compound, symmetry, case, method, remark, result, experiment
CeThP2, P4/mmm, -, GGA-PBE, -, density 7.24 g cm⁻³; energy above the convex hull of competing phases -14 meV per atom; atomisation energy per atom 5.97 eV/atom; D(EF) 1.43 per eV per atom, -
Co3CaO4, #31, -, r²SCAN+U, the magnetic order is undecided, net magnetic moment μ 0.38 μ_B/atom, -
CuTmGe, #186, -, r2SCAN meta-GGA, -, mean atomic volume 18.0 Å³ per atom, -
SnLi2TeO6, #34, -, GGA-PBE, -, density 5.18 g cm⁻³; energy above the convex hull of competing phases -4 meV per atom; atomisation energy per atom 4.31 eV/atom, -
LiRh6B, R-3, -, r2SCAN meta-GGA, -, net magnetic moment μ 0.00 μ_B/atom, -
AlMnBeO4, #14, -, r²SCAN+U, -, FM stabilisation energy against the most favourable competing order -7 meV per magnetic atom, -
Fe2NiS4, #74, -, r2SCAN meta-GGA, -, net magnetic moment μ 0.26 μ_B/atom, -
gold(I) bromide (AuBr), #63, "gap: HSE06, wavelength: 589, thickness: 500", r²SCAN+D4 with independent particles and HSE06's gap, -, independent-particle electronic dielectric constant 4.93, -
LiBa2IO6, Fm-3m, -, AFQMC on the volume (with the RPA's size correction and r²SCAN's curve), -, volume from auxiliary-field quantum Monte Carlo 13.54 Å³ per atom; AFQMC bulk modulus 94 GPa, -
Ba3AsI3, #214, -, r²SCAN+rVV10, -, calculated bandgap energy 1.73 eV, -
Al3CdNi2Sc3, #174, -, r2SCAN meta-GGA, -, elastic shear modulus 55 GPa; elastic modulus (E) 139 GPa, -
LiOsO2F2, I41md, -, r²SCANh, -, calculated bandgap energy 1.29 eV, -
copper(I) tetracyanoborate (CuBC4N4), #215, -, GGA-PBE, -, density 1.85 g cm⁻³; energy above the convex hull of competing phases 472 meV per atom; atomisation energy per atom 6.01 eV/atom, "density = 1.94 g/cm³ (experimental density, not X-ray)"
rocksalt rubidium iodide, #225, -, HSE06 hybrid DFT, -, calculated bandgap energy 4.93 eV, "band gap = 6.24 eV (from Wannier series limit, n=1 and 2 lines, optical exciton series)"
scandium oxyfluoride (ScOF), #59, -, HSE06+D3, -, calculated Eg^dir 6.61 eV; density 3.85 g cm⁻³; energy above the convex hull of competing phases 58 meV per atom, -
MnNa2TeO6, #14, -, r2SCAN meta-GGA, -, mean atomic volume 10.3 Å³ per atom, -
WTiB2, #109, -, r2SCAN meta-GGA, -, bulk modulus B 295 GPa, -
Ta2CaF12, #10, -, r²SCAN+rVV10, -, density 4.57 g cm⁻³; atomisation energy per atom 5.62 eV/atom, -
Hf6NiSi3, Amm2, -, r2SCAN meta-GGA, -, net magnetic moment μ 0.00 μ_B/atom, -
In3Au2Mg3, #224, -, r2SCAN meta-GGA, -, mean atomic volume 20.6 Å³ per atom, -
Suzuki-type FeNa6Cl8, -, -, r²SCAN+rVV10, -, formation energy -1.94 eV/atom, -
chalcopyrite BeCN2, -, -, r2SCAN meta-GGA, -, formation energy -0.47 eV/atom, -
SnAu2Hf2, #136, -, r2SCAN meta-GGA, -, mean atomic volume 20.0 Å³ per atom, -
ScTb3S6, #146, -, r2SCAN meta-GGA, -, density 4.86 g cm⁻³; energy above the convex hull of competing phases 38 meV per atom, -
RhRuScSb, #129, -, r2SCAN meta-GGA, -, bulk modulus B 184 GPa, -
titanium tribromide (TiBr3), #2, -, r²SCAN+U+rVV10, the magnetic order is undecided, net magnetic moment μ 0.25 μ_B/atom, -
KIF2, P4/mmm, -, r2SCAN meta-GGA, -, mean atomic volume 25.0 Å³ per atom, -
zirconia (ZrO2), #11, -, GGA-PBE, -, bulk modulus B 146 GPa, "ZrO2 (P21/c): bulk modulus = 159 GPa (powder, 298 K, synchrotron X-ray diffraction under hydrostatic pressure)"
Pt3Li, #194, -, r2SCAN meta-GGA, -, density 17.18 g cm⁻³; atomisation energy per atom 5.04 eV/atom; D(EF) 0.74 per eV per atom, -
AlLi3P2, #72, -, r2SCAN meta-GGA, -, density 1.86 g cm⁻³; energy above the convex hull of competing phases 70 meV per atom; atomisation energy per atom 3.31 eV/atom, AlLi3P2 (orthorhombic): density = 1.866 g/cm³ (calculated from X-ray cell)
beta-lithium iron(III) oxide, -, -, r²SCAN+U, -, maximum local moment m_max 3.97 μB; net magnetization 0.00 T; FM stabilisation energy against the most favourable competing order -78 meV per magnetic atom, "LiFeO2 (tetragonal, I41/amd): ordered moment = 4.5 μB (for Fe, 77 K)"
AlScCoO4, #74, -, r²SCAN+U, -, maximum local moment m_max 2.52 μB; net magnetization 0.00 T; FM stabilisation energy against the most favourable competing order -6 meV per magnetic atom, -